Computed values

DD-r2SCANH with spin-orbit coupling predicts that Pb$_{2}$ZrTiO$_{6}$ (PZT 50/50) (space group Fm$\bar{3}$m) has a calculated bandgap energy of 3.51 eV. r2SCANh gives BaGa2SiS6 (space group P1) a calculated bandgap energy of 3.85 eV. Experimentally, BaGa2SiS6 (trigonal, R3) has a band gap of 3.75 eV. HSE predicts that ordered Mg$_{0.8}$Cd$_{0.2}$Te (space group I$\bar{4}$) has a calculated bandgap energy of 2.89 eV. r2SCANh predicts that Fe2GeO4 (space group Fd-3m) has a calculated bandgap energy of 1.65 eV. In experiments on it, the optical gap is 2.3 eV (spinel, single crystal, approximate, optical absorption edge). r²SCAN gives HfTa$_{2}$C$_{2}$ (space group Immm) a calculated bandgap energy of 0.00 eV. HSE gives NiNb2O6 (space group P42/mnm) a calculated bandgap energy of 3.59 eV. Measurements on NiNb2O6 (columbite-type orthorhombic, Pbcn) find a band gap of 2.2 eV. an optimally tuned hybrid gives Mg2Si (space group Fm-3m) a calculated bandgap energy of 0.55 eV. Experimentally, Mg2Si (Fm-3m) has a band gap of 0.77 eV (cubic). HSE predicts that HoZnAsO (space group R$\bar{3}$m) (remark: 4f levels left out) has a calculated bandgap energy of 1.33 eV. r2SCAN+rVV10 predicts that AgIn$_{2}$AsS$_{2}$ (space group Cm) has a calculated bandgap energy of 0.38 eV. r2SCANh gives Mg$_{3}$MnTe$_{4}$ (space group P$\bar{4}$m2) a calculated bandgap energy of 3.43 eV. HSE06+D3 predicts that BiAsS$_{3}$ (space group P2$_{1}$/c) has a calculated bandgap energy of 1.90 eV. HSE predicts that Sr$_{6}$YAl(BO$_{3}$)$_{6}$ (space group R$\bar{3}$) has a calculated bandgap energy of 6.82 eV. DD-RSH-CAM gives zinc-blende magnesium sulphide a calculated bandgap energy of 5.60 eV. r²SCAN predicts that breathing pyrochlore CuInCr$_{4}$S$_{8}$ has a calculated bandgap energy of 1.13 eV. HSE06+D3 predicts that Si2Se (space group Cmcm) has a calculated bandgap energy of 0.41 eV. HSE gives Ca$_{3}$BiP (space group Pm$\bar{3}$m) a calculated bandgap energy of 0.58 eV. PBE0 gives MgZrO$_{3}$ (magnesium zirconate) (space group R3c) a calculated bandgap energy of 7.27 eV. r²SCAN gives Mo$_{4}$Ni$_{3}$ (space group P6/mmm) a calculated bandgap energy of 0.00 eV. DD-RSH-CAM with spin-orbit coupling predicts that Ga$_{2}$Si$_{4}$O$_{11}$ (space group P$\bar{1}$) has a calculated bandgap energy of 8.49 eV. r2SCAN0 predicts that Sr6ScAl(BO3)6 (space group R-3) has a calculated bandgap energy of 8.14 eV. HSE predicts that SrGeO3 (space group Pm-3m) has a calculated bandgap energy of 2.08 eV. Experimentally, SrGeO3 (Pm-3m) has a band gap of 2.7 eV (cubic perovskite). HSE gives KPO3 (space group Pnma) a calculated bandgap energy of 6.69 eV. HSE gives Rb$_{4}$Hf$_{3}$S$_{14}$ (space group C2/c) a calculated bandgap energy of 2.85 eV. HSE gives PbLa$_{2}$Se$_{4}$ (space group I$\bar{4}$2d) a calculated bandgap energy of 2.40 eV. Measurements on PbLa2Se4 (I-43d) find a band gap of 1.26 eV (p-type).